{"compound": "monoclinic BiSbS3", "space_group": "C2/m", "method": "PBE+D3(BJ)", "density [g/cc]": 5.822, "mean nearest-neighbour (NN) spacing [angstrom]": 2.573, "lattice parameter along the a axis [angstrom]": 14.22, "lattice parameter b [angstrom]": 3.854, "c lattice constant [angstrom]": 8.917, "angle β between the conventional lattice vectors a and c [deg]": 94.83}
{"compound": "Ag3Cu3Al2", "space_group": "Pmm2", "method": "LDA", "density [g/cc]": 8.571, "mean nearest-neighbour (NN) spacing [angstrom]": 2.608, "lattice parameter along the a axis [angstrom]": 4.338, "lattice parameter b [angstrom]": 5.423, "c lattice constant [angstrom]": 4.679, "mean distance between the aluminum site and the 12 closest atoms [angstrom]": 2.688}
{"compound": "trigonal PdAu3Cu", "space_group": "P3m1", "method": "r²SCAN", "density [g/cc]": 13.90, "mean nearest-neighbour (NN) spacing [angstrom]": 2.618, "lattice parameter along the a axis [angstrom]": 4.414, "c lattice constant [angstrom]": 5.387, "mean distance between the copper site and the 8 closest atoms [angstrom]": 2.843}
{"compound": "rhombohedral H2PbMoO6", "space_group": "R-3", "method": "GGA-PBE", "density [g/cc]": 6.870, "mean nearest-neighbour (NN) spacing [angstrom]": 1.568, "lattice parameter along the a axis [angstrom]": 4.778, "c lattice constant [angstrom]": 14.72, "mean distance between the lead site and the 6 closest atoms [angstrom]": 2.229}
{"compound": "hexagonal TaN", "space_group": "P63/mmc", "expt.": "a = 3.048, c = 4.918 Å (diffraction); TaN (hexagonal): density 13.7 g/cm³ (298 K)", "method": "GGA-PBE", "density [g/cc]": 15.04, "mean nearest-neighbour (NN) spacing [angstrom]": 2.219, "lattice parameter along the a axis [angstrom]": 2.969, "c lattice constant [angstrom]": 5.641, "mean distance between the tantalum site and the 6 closest atoms [angstrom]": 2.219}
{"compound": "trigonal LaAsIn2O6", "space_group": "P-3m1", "method": "GGA-PBEsol", "density [g/cc]": 6.230, "mean nearest-neighbour (NN) spacing [angstrom]": 2.159, "lattice parameter along the a axis [angstrom]": 3.674, "c lattice constant [angstrom]": 12.30, "mean distance between the arsenic site and the 6 closest atoms [angstrom]": 2.280}
{"compound": "tetragonal TiNbC2", "space_group": "P4/mmm", "method": "GGA-PBE", "density [g/cc]": 6.360, "mean nearest-neighbour (NN) spacing [angstrom]": 2.200, "lattice parameter along the a axis [angstrom]": 3.127, "c lattice constant [angstrom]": 4.399, "mean distance between the niobium site and the 6 closest atoms [angstrom]": 2.208}
{"compound": "Mn3Ru3Ge2", "space_group": "Amm2", "method": "GGA-PBE", "density [g/cc]": 9.501, "mean nearest-neighbour (NN) spacing [angstrom]": 2.567, "lattice parameter along the a axis [angstrom]": 4.318, "lattice parameter b [angstrom]": 5.484, "c lattice constant [angstrom]": 9.053, "mean distance between the ruthenium site and the 12 closest atoms [angstrom]": 2.673}
{"compound": "InB2N2P", "space_group": "P3m1", "method": "GGA-PBEsol", "density [g/cc]": 4.928, "mean nearest-neighbour (NN) spacing [angstrom]": 1.794, "lattice parameter along the a axis [angstrom]": 3.115, "c lattice constant [angstrom]": 7.835, "mean distance between the indium site and the 4 closest atoms [angstrom]": 2.091}
{"compound": "tetragonal CdZnO2", "space_group": "P-4m2", "method": "GGA-PBEsol", "density [g/cc]": 6.329, "mean nearest-neighbour (NN) spacing [angstrom]": 2.030, "lattice parameter along the a axis [angstrom]": 3.355, "c lattice constant [angstrom]": 4.891, "mean distance between the cadmium site and the 4 closest atoms [angstrom]": 2.180}
{"compound": "rhombohedral In2GaAl2As5", "space_group": "R3m", "method": "GGA-PBEsol", "density [g/cc]": 4.860, "mean nearest-neighbour (NN) spacing [angstrom]": 2.486, "lattice parameter along the a axis [angstrom]": 4.126, "c lattice constant [angstrom]": 50.62, "mean distance between the arsenic site and the 4 closest atoms [angstrom]": 2.530}
{"compound": "marcasite-type FeP2", "space_group": "Pnnm", "expt.": "density 5.11 g/cm³ (loellingite, 298 K), a = 4.99 Å (oP6, on the paper's own axes)", "method": "GGA-PBE", "density [g/cc]": 5.088, "mean nearest-neighbour (NN) spacing [angstrom]": 2.247, "lattice parameter along the a axis [angstrom]": 4.975, "lattice parameter b [angstrom]": 5.660, "c lattice constant [angstrom]": 2.730, "mean distance between the phosphorus site and the 4 closest atoms [angstrom]": 2.258}
{"compound": "orthorhombic Mg14VGa", "space_group": "Amm2", "method": "GGA-PBEsol", "density [g/cc]": 2.262, "mean nearest-neighbour (NN) spacing [angstrom]": 3.035, "lattice parameter along the a axis [angstrom]": 10.10, "lattice parameter b [angstrom]": 6.178, "c lattice constant [angstrom]": 10.85, "mean distance between the vanadium site and the 12 closest atoms [angstrom]": 3.057}
{"compound": "hexagonal InScY4N6", "space_group": "P-6m2", "method": "GGA-PBEsol", "density [g/cc]": 5.231, "mean nearest-neighbour (NN) spacing [angstrom]": 2.263, "lattice parameter along the a axis [angstrom]": 3.919, "c lattice constant [angstrom]": 14.31, "mean distance between the yttrium site and the 4 closest atoms [angstrom]": 2.280}
{"compound": "cubic MgCdGa4O8", "space_group": "F-43m", "system": "uniaxial [110] strain of +2%", "method": "GGA-PBEsol", "density [g/cc]": 5.819, "mean nearest-neighbour (NN) spacing [angstrom]": 2.003, "minimum distance from Cd to its nearest neighbors [angstrom]": 2.109, "maximum distance from Cd to its first-shell neighbors [angstrom]": 2.110, "mean transverse strain ε_trans [%]": -0.658}
{"compound": "tetragonal ZnSiP2", "space_group": "P4/mmm", "expt.": "ZnSiP2 (I-42d): density 3.35 g/cm³ (298 K, pycnometry)", "method": "GGA-PBEsol", "density [g/cc]": 4.440, "mean nearest-neighbour (NN) spacing [angstrom]": 2.618, "lattice parameter along the a axis [angstrom]": 3.108, "c lattice constant [angstrom]": 6.016, "mean distance between the phosphorus site and the 14 closest atoms [angstrom]": 2.842}